Computed values

Compound  Symmetry  Case  Theory  Remark  Result  measured
TiSn₂S₃Se₃  R3  atomically thin sheet, 2 monolayers  HSE06  doubtful  conduction band minimum below the vacuum level 5.87 eV  -
HfZrC2  P4/mmm  -  PBE  doubtful: it includes the strain energy of another functional's geometry  excess enthalpy over a mechanical mixture of Fm3̄m HfC and Fm3̄m ZrC 2.624 meV per atom  -
cubic boron antimonide  -  -  r2SCAN  -  calculated band-gap energy 0.86 eV  -
wurtzite gallium arsenide  P6₃mc  -  PBE  -  a-axis lattice constant 4.064 Å; lattice parameter c 6.699 Å  a = 3.989, c = 6.564 Å (powder)
GaAl₇N₈  Pmm2  neutral interstitial H (Hᵢ), 32 atoms per supercell  PBEsol  -  maximum atomic displacement in the host lattice 0.165 Å  -
Ti₂SnSi₃O₁₂  P1  -  PBEsol  -  excess enthalpy over a mechanical mixture of P2 TiSiO₄ and P2 SnSiO₄ -1.250 meV per atom  -
SnSi₂O₆  C2  Al incorporated on the Sn sublattice (Al_{Sn}), 1 out of 4  PBEsol  -  net spin magnetisation per cell 1 μB; largest atomic spin magnetic moment 0.135 μB  -
NiSi (nickel monosilicide)  -  (001) thin film, about 8 Å thick, with aluminum in place of the outermost silicon  PBE  -  DOS near EF (about ±0.2 eV) 0.375 states/eV per atom  -
hexagonal close-packed rhodium(101̄1)  -  8.2 Å thick layer  optB88-vdW  doubtful: it includes the strain energy of another functional's geometry  surface energy σ 2.35 J/m²  -
VNiSi  F4̄3m  -  PBE  -  minimum optical phonon frequency ω_min at the Γ point (imaginary modes negative) 268.9 cm-1  -
Ni2GeSi  Pmn21  (010) surface, 15.8 Å film  PBE  -  DOS near EF (about ±0.2 eV) 0.438 states/eV per atom  -
BaSr₂Zr₂SnO₉  Cmmm  -  PBEsol  -  formation enthalpy -3.19 eV per atom  -